First-principles data

At the GGA-PBEsol level, BaBF5 [Pmn21] (+1.5% biaxial strain in the (001) plane) shows an atomic volume of 13.8 Å3/atom.
At the PET-OMat-S (machine-learned potential) level, Ti$_6$Nb$_3$FeCo$_2$ [Cmmm] shows an atomic volume of 15.4 Å3/atom.
At the r2SCAN meta-GGA level, Cr$_3$Ir$_4$ [I4/mmm] shows an atomic volume of 13.2 Å3/atom.
At the r2SCAN meta-GGA level, PbCdSTe [R3m] (biaxially strained by +1.5% in the (0001) plane) shows an atomic volume of 27.6 Å3/atom.
At the rVV10 level, C$_2$H$_8$MgN$_2$O$_4$S$_2$ [P2$_1$/c] shows an atomic volume of 12.2 Å3/atom. As measured, it has a volume of 12.83 Å³/atom (diffraction).
At the GGA-PBEsol level, Sc$_4$SiPS$_2$ [F222] shows an atomic volume of 18.0 Å3/atom.
At the r2SCAN+D3(BJ) level, CaMgGe [P$\bar{6}$2m] (+0.8% strain applied along the [0001] axis) shows an atomic volume of 22.8 Å3/atom.
At the PET-OMat-S (machine-learned potential) level, Ba5Sr3Ca2Zn2 [I4mm] (I4mm order with 29% unlike pairs) shows an atomic volume of 47.7 Å3/atom.